{"formula": "hexagonal ZnWN₂", "sg": "P6₃/mmc", "xc": "r²SCAN", "shear modulus [GPa]": 126, "Young's modulus [GPa]": 330}
{"formula": "orthorhombic Th₄Pa₃Ru₃", "sg": "Cmcm", "xc": "r²SCAN", "shear modulus [GPa]": 27, "Young's modulus [GPa]": 72}
{"formula": "cubic RbPaS₃", "sg": "Pm-3m", "xc": "r2SCAN+rVV10", "shear modulus [GPa]": 34, "Young's modulus [GPa]": 88}
{"formula": "HfFe2Si2", "sg": "I4/mmm", "case": "no spin", "xc": "r²SCAN", "shear modulus [GPa]": 102, "Young's modulus [GPa]": 263}
{"formula": "trigonal Li₂HfP₂", "sg": "P-3m1", "xc": "r²SCAN", "shear modulus [GPa]": 57, "Young's modulus [GPa]": 134}
{"formula": "orthorhombic ZrB", "sg": "Pmmm", "xc": "GGA-PBE", "shear modulus [GPa]": 121.2, "Young's modulus [GPa]": 290}
{"formula": "WC-type CrC", "xc": "r²SCAN", "shear modulus [GPa]": 256, "Young's modulus [GPa]": 622}
{"formula": "orthorhombic SrPdCd₂", "sg": "Cmcm", "xc": "r²SCAN", "shear modulus [GPa]": 20, "Young's modulus [GPa]": 53}
{"formula": "rhombohedral CrB₂", "sg": "R-3m", "case": "treated as non-magnetic", "xc": "r²SCAN", "shear modulus [GPa]": 255, "Young's modulus [GPa]": 596, "expt.": "CrB2 (P6/mmm): shear modulus = 175 GPa (single crystal, 300 K, rectangular parallelepiped resonance), Young's modulus = 540 GPa"}
{"formula": "orthorhombic LiNiSbO₄", "sg": "Imma", "xc": "r2SCAN+U", "shear modulus [GPa]": 64, "Young's modulus [GPa]": 161}
{"formula": "monoclinic LuSbO₄", "sg": "P2/c", "xc": "r²SCAN", "shear modulus [GPa]": 70, "Young's modulus [GPa]": 179}
{"formula": "hexagonal VW₄C₅", "sg": "P-6m2", "xc": "r²SCAN", "shear modulus [GPa]": 253, "Young's modulus [GPa]": 619}